Ta2WMo (Fm-3m) was studied in rSCAN (remark: doubtful), where its D(E) averaged from about 0.2 eV below to about 0.2 eV above E_F equals 0.717 states/eV per atom and its mean Fermi velocity ⟨v_F⟩ equals 6.716 10⁵ m/s.
Ca2Ga3Ru (R-3m) was studied in hybrid DFT (HSE06), where its D(E) averaged from about 0.2 eV below to about 0.2 eV above E_F equals 0.399 states/eV per atom.
Within DFT-LDA, IrNiSi4 (R-3m) is found to have a D(E) averaged from about 0.2 eV below to about 0.2 eV above E_F of 0.219 states/eV per atom.
Within hybrid DFT (HSE06), Gd3ScO (Pm-3m) (+1.2% biaxial strain in the (001) plane) (remark: not the ground state) is found to have a D(E) averaged from about 0.2 eV below to about 0.2 eV above E_F of 0.466 states/eV per atom, a degree of spin polarisation around E_F of 19.71 %, a largest atomic spin magnetic moment of 7.285 Bohr magnetons, an energy relative to the unstrained structure of 2.058 meV atom⁻¹ and an average of the two in-plane principal stresses (tension taken as positive) of 1.104 GPa.
In3LaSc2 (P4/mmm) was studied in DFT (r2SCAN), where its D(E) averaged from about 0.2 eV below to about 0.2 eV above E_F equals 0.592 states/eV per atom.
In the lab, unstrained Co (P63/mmc) shows an ordered moment of 1.71 μB (powder, for Co). α-Co (P63/mmc) (ε = +2% along [1-100], all other strain components zero) was studied in DFT (r2SCAN), where its D(E) averaged from about 0.2 eV below to about 0.2 eV above E_F equals 0.785 states/eV per atom, its degree of spin polarisation around E_F equals -67.85 %, its largest atomic spin magnetic moment equals 1.854 Bohr magnetons, its energy relative to the unstrained structure equals 4.102 meV atom⁻¹ and its tension-positive uniaxial stress equals 5.885 GPa.
AuCuHf2 (P4/mmm) was studied in LDA+SOC, where its D(E) averaged from about 0.2 eV below to about 0.2 eV above E_F equals 1.127 states/eV per atom and its mean Fermi velocity ⟨v_F⟩ equals 2.641 10⁵ m/s.
Within r2SCAN+D3(BJ), Cd2La2NSb2 (I4/mmm) is found to have a D(E) averaged from about 0.2 eV below to about 0.2 eV above E_F of 0.364 states/eV per atom.
CaRuSi2 (P4/mmm) was studied in DFT (PBEsol), where its D(E) averaged from about 0.2 eV below to about 0.2 eV above E_F equals 0.658 states/eV per atom, its mean Fermi velocity ⟨v_F⟩ equals 3.160 10⁵ m/s, its G_H equals 62.93 GPa, its E_VRH equals 160.0 GPa, its c11 equals 194.0 GPa and its c12 equals 56.51 GPa.
Mg2PtSn (P63/mmc) was studied in DFT (r2SCAN), where its D(E) averaged from about 0.2 eV below to about 0.2 eV above E_F equals 0.196 states/eV per atom.
Si2V (Fddd) ((100) in-plane biaxial strain of -0.5%) was studied in DFT (r2SCAN), where its D(E) averaged from about 0.2 eV below to about 0.2 eV above E_F equals 0.428 states/eV per atom, its energy relative to the unstrained structure equals 0.887 meV atom⁻¹ and its average of the two in-plane principal stresses (tension taken as positive) equals -2.302 GPa.
Within SG4, InLuScZn (I4/mmm) is found to have a D(E) averaged from about 0.2 eV below to about 0.2 eV above E_F of 0.699 states/eV per atom.
Within DFT (r2SCAN), L12 GaPt3 is found to have a D(E) averaged from about 0.2 eV below to about 0.2 eV above E_F of 0.639 states/eV per atom and a mean Fermi velocity ⟨v_F⟩ of 3.653 10⁵ m/s.
Within hybrid DFT (HSE06), YLaAl4 (F-43m) is found to have a D(E) averaged from about 0.2 eV below to about 0.2 eV above E_F of 0.590 states/eV per atom.
antiperovskite Lu3AlC (Pm-3m) was studied in HSEsol, where its D(E) averaged from about 0.2 eV below to about 0.2 eV above E_F equals 0.095 states/eV per atom.
Al4AsN3 (Cm) was studied in DFT (r2SCAN), where its D(E) averaged from about 0.2 eV below to about 0.2 eV above E_F equals 0.026 states/eV per atom.
Within DFT (PBEsol), NiTi2V (P4/mmm) is found to have a D(E) averaged from about 0.2 eV below to about 0.2 eV above E_F of 1.114 states/eV per atom, a mean Fermi velocity ⟨v_F⟩ of 3.027 10⁵ m/s, a G_H of 47.66 GPa, an E_VRH of 130.2 GPa, a c11 of 200.6 GPa and a c12 of 167.4 GPa.
Within DFT (PBEsol), MoSi2-type Ti2Pd (I4/mmm) is found to have a D(E) averaged from about 0.2 eV below to about 0.2 eV above E_F of 0.618 states/eV per atom and a mean Fermi velocity ⟨v_F⟩ of 4.148 10⁵ m/s.
Within DFT (r2SCAN), Nb3Rh (P4/mmm) is found to have a D(E) averaged from about 0.2 eV below to about 0.2 eV above E_F of 0.825 states/eV per atom, a mean Fermi velocity ⟨v_F⟩ of 4.013 10⁵ m/s and a relative energy vs. the Pm-3n polymorph of 65.03 meV atom⁻¹.
Within DFT (PBEsol), IrO2 (P42/mnm) ((110) plane strained biaxially by -3.6%, remaining dimensions unchanged) is found to have a D(E) averaged from about 0.2 eV below to about 0.2 eV above E_F of 0.426 states/eV per atom, a direction-averaged Drude plasma frequency of 4.150 eV, a directionally averaged resistivity–mean free path product of 11.55 10⁻¹⁶ Ω m², an energy relative to the unstrained structure of 78.39 meV atom⁻¹ and an average of the two in-plane principal stresses (tension taken as positive) of -36.47 GPa.
Within hybrid DFT (HSE06), Al3W (P4/mmm) (remark: doubtful) is found to have a D(E) averaged from about 0.2 eV below to about 0.2 eV above E_F of 0.324 states/eV per atom and a mean Fermi velocity ⟨v_F⟩ of 7.082 10⁵ m/s.
Co4PtNi (P6/mmm) was studied in hybrid DFT (HSE06), where its D(E) averaged from about 0.2 eV below to about 0.2 eV above E_F equals 0.376 states/eV per atom, its degree of spin polarisation around E_F equals -43.34 % and its largest atomic spin magnetic moment equals 2.225 Bohr magnetons.
GePt (R-3m) was studied in DFT (r2SCAN), where its D(E) averaged from about 0.2 eV below to about 0.2 eV above E_F equals 0.322 states/eV per atom, its mean Fermi velocity ⟨v_F⟩ equals 10.80 10⁵ m/s, its direction-averaged Drude plasma frequency equals 7.809 eV, its ħω_p,ab equals 8.050 eV, its Drude ħω_p (c-axis component) equals 7.303 eV and its directionally averaged resistivity–mean free path product equals 9.305 10⁻¹⁶ Ω m².
LiRh (P-6m2) was studied in r2SCAN+SOC, where its D(E) averaged from about 0.2 eV below to about 0.2 eV above E_F equals 0.823 states/eV per atom.
Pd3Se2 (R32) was studied in DFT (PBEsol), where its D(E) averaged from about 0.2 eV below to about 0.2 eV above E_F equals 0.358 states/eV per atom, its G_H equals 34.72 GPa, its E_VRH equals 94.11 GPa, its c11 equals 166.2 GPa, its c12 equals 109.1 GPa and its c13 equals 66.92 GPa.
TiHf2Nb3C3 (R3) was studied in DFT (r2SCAN), where its D(E) averaged from about 0.2 eV below to about 0.2 eV above E_F equals 0.959 states/eV per atom.
SrCaCu2 (Fm-3m) was studied in DFT (r2SCAN), where its D(E) averaged from about 0.2 eV below to about 0.2 eV above E_F equals 0.735 states/eV per atom, its mean Fermi velocity ⟨v_F⟩ equals 5.764 10⁵ m/s, its direction-averaged Drude plasma frequency equals 5.651 eV and its directionally averaged resistivity–mean free path product equals 10.28 10⁻¹⁶ Ω m².
HfMo2Se5Te (Cm) was studied in optB86b-vdW, where its D(E) averaged from about 0.2 eV below to about 0.2 eV above E_F equals 0.294 states/eV per atom.
Within DFT (r2SCAN), AlBaInPd (R3m) is found to have a D(E) averaged from about 0.2 eV below to about 0.2 eV above E_F of 0.845 states/eV per atom, a mean Fermi velocity ⟨v_F⟩ of 3.872 10⁵ m/s, a direction-averaged Drude plasma frequency of 4.308 eV, a ħω_p,ab of 4.953 eV, a Drude ħω_p (c-axis component) of 2.570 eV and a directionally averaged resistivity–mean free path product of 14.94 10⁻¹⁶ Ω m².
Within DFT (PBEsol), NbNiPt (C2/c) (+4.5% biaxial strain in the (001) plane, other dimensions held) is found to have a D(E) averaged from about 0.2 eV below to about 0.2 eV above E_F of 0.757 states/eV per atom, an energy relative to the unstrained structure of 91.59 meV atom⁻¹ and an average of the two in-plane principal stresses (tension taken as positive) of 20.26 GPa.
Cu2Ge (P-62m) was studied in LAK, where its D(E) averaged from about 0.2 eV below to about 0.2 eV above E_F equals 0.297 states/eV per atom.
AgAlIrZr (F-43m) was studied in mBEEF, where its D(E) averaged from about 0.2 eV below to about 0.2 eV above E_F equals 0.638 states/eV per atom and its mean Fermi velocity ⟨v_F⟩ equals 3.964 10⁵ m/s.